First-principles data

HSE06 predicts that rhombohedral germanium(II) telluride has a calculated band gap of 0.64 eV. When GeTe (R3m) is measured, the band gap is 0.6 eV (distorted rock salt). PBEsol predicts that Ni4TiAl3 (space group Im-3m) has a calculated band gap of 0.00 eV. SevenNet-0 (machine-learned potential) predicts that YScGa6N8 (space group C2/m) has a lowest optical phonon at the zone centre (negative if imaginary) of -174.6 cm⁻¹. PET-MAD-S 1.6 (machine-learned potential) gives SnCs2Br3I3 (space group R3m, rhombohedral) ((11-20) biaxial strain, ε = +2%) an energy relative to the unstrained cell of 1.593 meV/atom and a mean in-plane stress, positive in tension of 0.362 GPa.